Task: estimate the DFT (PBE) result for ErPbRh (P-62m) (remark: 4f moments left out).
Answer: net magnetic moment 0.00 μB per atom

Task: estimate the r²SCAN+rVV10 result for brannerite-type CdO6V2 (C2/m).
Answer: formation energy -2.34 eV per atom

Task: estimate the hybrid DFT (HSE06) result for Ca2S4Si (Ama2).
Answer: calculated least direct gap 4.28 eV

Q: What does DFT (PBE) give for Ce3Tl (Pm-3m)?
A: The formation energy is -0.13 eV per atom.

Task: estimate the DFT (r2SCAN) result for BGdNi4 (P6/mmm).
Answer: shear modulus 82 GPa and Young's modulus 212 GPa

Task: estimate the DFT (r2SCAN) result for KNaAl2H8 (R-3).
Answer: calculated band gap 5.47 eV

Task: estimate the DFT (PBE) result for B1 AsHo.
Answer: volume 24.2 Å³ per atom
Measurements on it find a volume of 24.02 Å³/atom (diffraction).

Task: estimate the HSEsol result for famatinite Cu3S4Sb.
Answer: calculated least direct gap 0.77 eV, calculated band gap with spin-orbit coupling 0.76 eV, density 4.82 g/cm³ and energy above competing phases -32 meV/atom
As measured, it has a band gap of 0.9 eV (tetragonal famatinite, ceramic, 300 K, diffuse reflectance), a band gap of 0.74 eV (famatinite, 298 K) and a density of 4.52 g/cm³ (famatinite).